Calculations on tetragonal K2AlF5 (space group P4/mmm) with LDA yield a mean atomic volume of 15 Å^3/atom. In experiments on K2AlF5 (P4/mmm), the volume is 16.45 Å³/atom (diffraction).
With MACE-MPA-0 (machine-learned potential), we obtain for CdTiSeO6 (space group P312) a mean atomic volume of 12 Å^3/atom.
Calculations on tetragonal Sc3PdAg2 (space group P4/mmm) with r2SCAN+D3(BJ)-ATM yield a mean atomic volume of 19 Å^3/atom.
Calculations on Ba2ScAsS6 (space group Fm-3m) with SevenNet-0 (machine-learned potential) yield a mean atomic volume of 24 Å^3/atom.
With r2SCAN+rVV10, we obtain for monoclinic CrWCu8 (space group P2/m) a mean atomic volume of 12 Å^3/atom.
Calculations on cubic Be4TeO7 (space group F-43m) with LDA yield a mean atomic volume of 9 Å^3/atom. In experiments on it, the volume is 9.06 Å³/atom (diffraction).
Calculations on monoclinic CsRbLi2Sn2S4 (space group Cm) with r2SCAN yield a mean atomic volume of 28 Å^3/atom.
Calculations on Ti2NbMg (space group P4/mmm) with r2SCAN+D3(BJ)-ATM yield a mean atomic volume of 18 Å^3/atom.
Calculations on rhombohedral ZnReO3 (space group R-3) with PBEsol yield a mean atomic volume of 10 Å^3/atom.
With PET-MAD-S 1.6 (machine-learned potential), we obtain for RbTlIn2Se2 (space group P-1) a mean atomic volume of 31 Å^3/atom.
Calculations on rhombohedral RhAl4 (space group R-3m) with SevenNet-l3i5 (machine-learned potential) yield a mean atomic volume of 16 Å^3/atom.
With PET-MAD-S 1.6+D3(BJ) (machine-learned potential), we obtain for monoclinic AgNCO (space group P21/m) (-1.5% [100] uniaxial strain) a mean atomic volume of 14 Å^3/atom. When unstrained AgNCO (P21/m) is measured, the volume is 14.89 Å³/atom (diffraction).
Calculations on tetragonal Sr2TiNbO6 (space group I4/m) with PBEsol yield a mean atomic volume of 12 Å^3/atom.
Calculations on rhombohedral CoNi3 (space group R-3m) (+1.6% (0001) biaxial strain) with PBEsol yield a mean atomic volume of 11 Å^3/atom.
With vdW-DF-cx, we obtain for monoclinic SrZn2F6 (space group C2/m) (+1.2% (001) biaxial strain) a mean atomic volume of 15 Å^3/atom.
Calculations on monoclinic In2Ga2PSbN2 (space group Pm) with HSE06 yield a mean atomic volume of 19 Å^3/atom.